orthorhombic Sc3As2S (Immm)
functional: r2SCAN+D3(BJ)
density of states N(E) averaged over approximately EF ± 0.2 eV: 0.285 states/eV per atom

tetragonal CaRhAl4Si2 (P4/mmm)
functional: LAK
calculated band gap: 0.00 eV

cubic HfRuRhGa (F-43m), (001) plane strained biaxially by +3%
functional: r²SCAN
density of states N(E) averaged over approximately EF ± 0.2 eV: 0.124 states/eV per atom
energy relative to the unstrained structure: 31.39 meV atom⁻¹
⟨σ∥⟩ (tension positive): 10.73 GPa

orthorhombic ordered Al0.4In0.6N (Imm2)
functional: LDA
cell volume per atom: 12.9 Å³/atom

cubic Ag4SnBi (F-43m)
functional: HISS
remark: without LO-TO splitting
highest phonon wavenumber at q = 0 (without LO–TO splitting): 208 cm⁻¹

orthorhombic Rb2LiBi (Cmcm), (001)-plane biaxial strain: +2%, cell clamped out of plane
functional: DSH
calculated band gap: 1.09 eV

K2Li2SeTe (P4mm), +2.4% uniaxial strain along [110]
functional: HISS
wavenumber of the lowest-lying optical phonon at the Brillouin zone centre (negative if imaginary): 79.18 cm⁻¹

orthorhombic Co2ZrSi2 (Fmmm)
functional: SCAN
cell volume per atom: 13.1 Å³/atom

ThOHI (R-3m)
functional: HSE06+D3(BJ)
B0: 54 GPa

Ta2PtCu3 (R-3m)
functional: LDA
remark: doubtful: it includes the strain energy of another functional's geometry
formation energy per atom: -0.05 eV atom⁻¹

trigonal MgCd5S2Te4 (P3m1)
functional: r²SCAN
cell volume per atom: 31.5 Å³/atom

rhombohedral Sn5SSe2Te2 (R3m)
functional: PBEsol
formation energy per atom: -0.38 eV atom⁻¹

cubic PdAl2 (Fm-3m), +6.75% [110]/[001] shear strain
functional: EAM (force field)
remark: without LO-TO splitting
highest phonon wavenumber at q = 0 (without LO–TO splitting): 227 cm⁻¹

hexagonal Ti2Si3 (P63/mmc)
functional: PBEsol
formation energy per atom: -0.44 eV atom⁻¹

RbTlSe (R3m)
functional: PBEsol
B0: 16 GPa

tetragonal AuInSn (P42/mmc)
functional: PET-MAD-S 1.6 (machine-learned potential)
wavenumber of the lowest-lying optical phonon at the Brillouin zone centre (negative if imaginary): 41.86 cm⁻¹

trigonal SrMg2PAs (P3m1), with the lattice vectors of CaMg2PAs
functional: HSE06
calculated Eg (direct): 2.926 eV

rhombohedral MgTl2O2 (R-3m)
functional: LDA
remark: without LO-TO splitting
highest phonon wavenumber at q = 0 (without LO–TO splitting): 484 cm⁻¹

PbMg3Se2Te2 (Amm2)
functional: GW (G₀W₀@HSE06)
calculated Eg (direct): 3.351 eV

ScGa2AlN4 (P3m1)
functional: PBEsol on HSE06 bands+SOC
electron mobility averaged over all directions at 300 K: 855.8 cm²/(V s)
electron mobility perpendicular to the c axis at 300 K: 963.9 cm²/(V s)
c-axis electron mobility at 300 K: 639.6 cm²/(V s)
electron mobility at 300 K averaged over directions in the strained plane: 963.9 cm²/(V s)
mobility of electrons along the normal to the strained plane at T = 300 K: 639.6 cm²/(V s)
one-third of the trace of the hole mobility tensor at 300 K: 28.28 cm²/(V s)

SO2 (P212121), at 8 GPa
functional: rVV10
wavenumber of the lowest-lying optical phonon at the Brillouin zone centre (negative if imaginary): 92.39 cm⁻¹

monoclinic Ag2HgSiTe2Se2 (Pc)
functional: LDA
remark: doubtful: it includes the strain energy of another functional's geometry
mixing enthalpy with respect to Pmn21 Ag2HgSiTe4 and Pmn21 Ag2HgSiSe4: 4.746 meV atom⁻¹

orthorhombic AgC2N3 (Cmcm)
functional: HSE06+D3
cell volume per atom: 15.5 Å³/atom
experimental value: AgC2N3 (Pnma): volume = 14.53 Å³/atom (diffraction)

orthorhombic Sc4Se3O4 (Amm2)
functional: HSE06
cell volume per atom: 15.3 Å³/atom